| crystal | symmetry | case | measured | theory | remark | result |
|---|---|---|---|---|---|---|
| trirutile nickel tantalate | - | In-for-Ta substitution (In_Ta), substituted fraction x = 1/8 | - | r²SCAN | - | calculated largest Eg near the Fermi energy 0.852 eV; calculated energy separation between the highest filled and lowest empty states 0.000 eV |
| Ag2CdSnS2Se2 | C2 | Br-for-Se substitution (Br_Se), substituted fraction x = 1/8 | - | HSE | doubtful | calculated largest Eg near the Fermi energy 0.546 eV |
| HfSn4SSe9 | - | two-dimensional crystal | - | HSE | - | calculated largest Eg near the Fermi energy 1.048 eV; calculated energy separation between the highest filled and lowest empty states 1.048 eV |
| zinc silicate | I-42d | Mn-for-Zn substitution (Mn_Zn), substituted fraction x = 1/12 | undoped Zn2SiO4 (willemite, R-3): band gap = 5.4 eV | HISS | - | calculated largest Eg near the Fermi energy 4.746 eV; calculated energy separation between the highest filled and lowest empty states 4.746 eV; total magnetization of the cell 5 Bohr magnetons; highest spin moment of any atom 4.319 Bohr magnetons |
| scheelite-type CaMoO4 | I41/a | Sc substituting for Ca, 1 in 8 | undoped CaMoO4 (I41/a): band gap = 4.76 eV (single crystal, optical absorption edge) | HSE12s | - | calculated largest Eg near the Fermi energy 4.142 eV; calculated energy separation between the highest filled and lowest empty states 0.000 eV; total magnetization of the cell 1 Bohr magnetons; highest spin moment of any atom 0.256 Bohr magnetons |
| Cd2GeAs4 | Pnma | - | - | HSE | doubtful: the k-points may have missed a band edge, or a crossing of bands | calculated largest Eg near the Fermi energy 0.849 eV; calculated energy separation between the highest filled and lowest empty states 0.849 eV |
| NaNbO3 | Pmc21 | - | band gap = 3.52 eV (orthorhombic perovskite, powder, UV-vis diffuse reflectance) | mBJ | - | calculated largest Eg near the Fermi energy 3.264 eV; calculated energy separation between the highest filled and lowest empty states 3.264 eV |
| Ag2BC11F10 | Cm | intermediate pair configuration | - | HSE06+D3(BJ) | - | calculated largest Eg near the Fermi energy 1.540 eV; calculated energy separation between the highest filled and lowest empty states 1.209 eV; total magnetization of the cell 2 Bohr magnetons; highest spin moment of any atom 0.206 Bohr magnetons |
| K2MnSe2 | Ibam | - | - | HSE | not the ground state | calculated largest Eg near the Fermi energy 2.589 eV; calculated energy separation between the highest filled and lowest empty states 2.589 eV; highest spin moment of any atom 4.512 Bohr magnetons |
| Rb2TlInI4 | P2/m | - | - | HSE | - | calculated largest Eg near the Fermi energy 3.382 eV; calculated energy separation between the highest filled and lowest empty states 3.382 eV |
| CsNbCl6 | R-3m | - | - | r2SCAN0 | - | calculated largest Eg near the Fermi energy 4.136 eV; calculated energy separation between the highest filled and lowest empty states 4.136 eV |
| Na4FeO3 | Cc | - | - | DD-RSH-CAM | - | calculated largest Eg near the Fermi energy 2.164 eV; calculated energy separation between the highest filled and lowest empty states 2.164 eV; highest spin moment of any atom 3.816 Bohr magnetons |
| Li2Cu2TeO6 | C2/m | neutral Xe interstitial (Xe_i), 33-atom supercell | - | RS-DDH | - | calculated largest Eg near the Fermi energy 2.369 eV; calculated energy separation between the highest filled and lowest empty states 2.369 eV; total magnetization of the cell 0.000 Bohr magnetons; highest spin moment of any atom 0.702 Bohr magnetons |
| Sc2InGaN4 | R3m | - | - | HSE | - | calculated largest Eg near the Fermi energy 2.129 eV; calculated energy separation between the highest filled and lowest empty states 2.129 eV |
| Sr3SSe2 | Immm | neutral Se on the S site (Se_S), 30-atom supercell | - | B3LYP | - | calculated largest Eg near the Fermi energy 3.615 eV; calculated energy separation between the highest filled and lowest empty states 3.615 eV |
| HfGe2SiO8 | Pm | neutral missing Si atom (V_Si), 48-atom supercell | - | DD-r2SCANH | doubtful | calculated largest Eg near the Fermi energy 3.003 eV |
| ordered Cd0.125Zn0.875S | Pm | Se-for-S substitution (Se_S) (site 6 of 8), substituted fraction x = 1/16 | - | HSE | - | calculated largest Eg near the Fermi energy 2.904 eV; calculated energy separation between the highest filled and lowest empty states 2.904 eV |
| Ba2GeO2Te2 | P21/m | neutral Ge interstitial, 28-atom cell | - | GGA-PBEsol | - | calculated largest Eg near the Fermi energy 0.217 eV; calculated energy separation between the highest filled and lowest empty states 0.000 eV |
| Cd6SSe4Te | Cm | neutral S on the Se site (S_Se) (site 1 of 4), 36-atom supercell | - | PBEsol+D3(BJ) | - | calculated largest Eg near the Fermi energy 0.432 eV; calculated energy separation between the highest filled and lowest empty states 0.432 eV |
| In6AlP6Sb | R3m | neutral missing In atom (V_In) (site 3 of 6), 42-atom supercell | - | r2SCAN+D3(BJ)-ATM | doubtful: the moment doesn't fit the electron count, so bands are partly filled on this k-mesh | calculated largest Eg near the Fermi energy 0.596 eV; calculated energy separation between the highest filled and lowest empty states 0.000 eV |
| CsB2TaO6 | Pmn2_1 | Nb-for-Ta substitution (Nb_Ta), substituted fraction x = 1/4 | - | PBEsol0 | - | calculated largest Eg near the Fermi energy 5.552 eV; calculated energy separation between the highest filled and lowest empty states 5.552 eV |
| Cs2HfBrI5 | I4mm | - | - | GGA-PBEsol | - | calculated largest Eg near the Fermi energy 2.015 eV; calculated energy separation between the highest filled and lowest empty states 2.015 eV |
| Cd6S2Se3Te | Pm | - | - | GGA-PBEsol | - | calculated largest Eg near the Fermi energy 0.313 eV; calculated energy separation between the highest filled and lowest empty states 0.313 eV |
| beta-silicon nitride | - | Cr-for-Si substitution (Cr_Si), substituted fraction x = 1/12 | undoped Si3N4 (amorphous): band gap = 5.0 eV (stoichiometric) | HSE | doubtful | calculated largest Eg near the Fermi energy 2.672 eV |
| ordered In0.125Ga0.875P | R3m | - | - | HSE | - | calculated largest Eg near the Fermi energy 1.984 eV; calculated energy separation between the highest filled and lowest empty states 1.984 eV |
| 2H-CuAlO2 | P63/mmc | Rh substituting for Cu, 5.56% Rh | - | optB86b-vdW | - | calculated largest Eg near the Fermi energy 1.139 eV; calculated energy separation between the highest filled and lowest empty states 0.089 eV |
| NbVO5 | P2_1/m | - | - | HSE | - | calculated largest Eg near the Fermi energy 3.526 eV; calculated energy separation between the highest filled and lowest empty states 3.526 eV |
| kesterite-type copper zinc germanium sulfide | - | - | band gap = 2.25 eV (single crystal, spectroscopic ellipsometry at room temperature) | GGA-PBEsol | - | calculated largest Eg near the Fermi energy 0.598 eV; calculated energy separation between the highest filled and lowest empty states 0.598 eV |
| In2GaBAs4 | Pm | - | - | HSE | - | calculated largest Eg near the Fermi energy 0.291 eV; calculated energy separation between the highest filled and lowest empty states 0.291 eV |
| 2H-vanadium diselenide | - | neutral O interstitial (O_i), 24-atom supercell | - | HSE06+D3(BJ) | - | calculated largest Eg near the Fermi energy 0.205 eV; calculated energy separation between the highest filled and lowest empty states 0.205 eV; total magnetization of the cell 6 Bohr magnetons; highest spin moment of any atom 1.334 Bohr magnetons |
| GaAl3P2As2 | Cmm2 | Ge-for-Ga substitution (Ge_Ga), substituted fraction x = 1/4 | - | LDA | - | calculated largest Eg near the Fermi energy 0.760 eV; calculated energy separation between the highest filled and lowest empty states 0.000 eV |
| ordered Mg0.5Hg0.5O | R-3m | In-for-Mg substitution (In_Mg), substituted fraction x = 1/13 | - | HSE | - | calculated largest Eg near the Fermi energy 3.356 eV; calculated energy separation between the highest filled and lowest empty states 0.000 eV |